DFT results

r²SCAN+rVV10 run on Mg3NiO4 (No. 65) finished: largest on-site spin moment = 1.671 μ_B
hybrid DFT (HSE06) run on cubic double perovskite Ba2HoTaO6(110) slab, d_slab = 5.9 Å finished: largest on-site spin moment = 3.912 μ_B
AM05 run on TlNiGaF6 (No. 149) finished: largest on-site spin moment = 1.637 μ_B
hybrid DFT (HSE06) run on ZrWCoSi2(100) slab (No. 119), d_slab = 3.7 Å finished: largest on-site spin moment = 1.603 μ_B
vdW-DF-cx run on Rb2FeSe2O6 (R-3m) finished: largest on-site spin moment = 3.614 μ_B
DFT (r2SCAN) run on RbGdO2(11-20) slab (No. 166), d_slab = 5.3 Å finished: largest on-site spin moment = 6.920 μ_B
LAK run on ScCu2InO4 (R-3m), neutral O interstitial, 32-atom cell finished: largest on-site spin moment = 0.458 μ_B
HISS run on Mo4AlS8 (I-4m2), (001) surface, 4.8 Å film finished: largest on-site spin moment = 0.220 μ_B
DFT (r2SCAN) run on brownmillerite-type Ca2Al2O5, tungsten substituting for aluminum (4-fold site), substituted fraction x = 1/8 (remark: doubtful: two programs disagree under PBEsol) finished: largest on-site spin moment = 0.400 μ_B
DFT-PBEsol run on Pu4O4I3Cl (No. 107) finished: largest on-site spin moment = 4.284 μ_B
OFR2 run on K2MnCl4Br2 (No. 139) finished: largest on-site spin moment = 2.937 μ_B
DFT (r2SCAN) run on Fe2Pd8Ag(100) slab (No. 12), d_slab = 6.6 Å (remark: doubtful: the result may have an error that comes from the set-up or the analysis) finished: largest on-site spin moment = 3.625 μ_B
PBEsol+SOC run on K2MnH6 (No. 225), bismuth substituting for manganese, substituted fraction x = 1/4 finished: largest on-site spin moment = 3.051 μ_B, maximum absolute local orbital moment = 0.002 μ_B
WC run on CaCuPtO4 (No. 74) finished: largest on-site spin moment = 0.556 μ_B
r²SCAN+rVV10 run on wolframite NiWO4 (remark: not the ground state) finished: largest on-site spin moment = 1.671 μ_B [observed: ordered moment = 2.25 μB (for Ni, by neutron diffraction, on a single crystal)]
r²SCAN+D3(BJ) run on Ca2PbI6 (P-31m), neutral H interstitial, 27-atom cell (remark: doubtful) finished: largest on-site spin moment = 0.496 μ_B
rev-vdW-DF2+U run on orthorhombic CuGeO3 (remark: not the ground state) finished: largest on-site spin moment = 0.694 μ_B
DFT (r2SCAN) run on orthorhombic YFeO3 (No. 62) finished: largest on-site spin moment = 4.072 μ_B
HISS run on CrAsTe(001) slab (No. 198), d_slab = 9.4 Å finished: largest on-site spin moment = 3.370 μ_B
hybrid DFT (HSE06) run on Ca2NiO4 (Fd-3m) finished: largest on-site spin moment = 2.072 μ_B
HLE16 run on Ba2SrReO6 (R-3) finished: largest on-site spin moment = 0.833 μ_B
Hartree-Fock run on GdSF (No. 129) finished: largest on-site spin moment = 7.027 μ_B
DFT (r2SCAN) run on MgCd4S5 (No. 8), phosphorus substituting for sulfur (site 2 of 5), substituted fraction x = 1/15 finished: largest on-site spin moment = 0.299 μ_B
HSE06+SOC run on KPrTe2 (No. 166) finished: largest on-site spin moment = 1.836 μ_B, maximum absolute local orbital moment = 2.755 μ_B
vdW-DF-cx run on H8CdCuO4Cl4 (No. 2) finished: largest on-site spin moment = 0.536 μ_B
MS-B86bl run on NiCuC4N4, ultrathin sheet finished: largest on-site spin moment = 0.678 μ_B
LDA+U run on H4MnSOCl2 (C2) finished: largest on-site spin moment = 4.188 μ_B
DFT (r2SCAN) run on NpCl4 (I41/amd), (110) surface, 17.4 Å film (remark: doubtful: the cell isn't fully relaxed) finished: largest on-site spin moment = 2.903 μ_B
DD-r²SCANH run on Cs3RbK2Sb2 (P3m1), Ba substituting for K (site 1 of 2), 1 in 8 finished: largest on-site spin moment = 0.081 μ_B
HSEsol run on InSnCrF6 (P3), sheet, 1 layer finished: largest on-site spin moment = 2.873 μ_B
r²SCAN+rVV10 run on SrCoSeO6 (P312), (11-20) surface, 7.3 Å film finished: largest on-site spin moment = 1.963 μ_B
DFT (r2SCAN) run on CsKMoOF5 (No. 44) finished: largest on-site spin moment = 0.896 μ_B